Simulation summary

Ca2P2Se6 (space group P21/c)
functional: derived from HSE06, and from an estimate of Ce³⁺'s light (PBEsol ΔSCF and a learned potential's force constants, scaled to measurement)
bandgap E_g minus estimated Ce³⁺ emission energy E_em: 0.73 eV

Si: silicon with 1 C and 2 Si added, in charge state +2, structure a974c4
functional: PBEsol
energy relative to the starting structure: -0.45 eV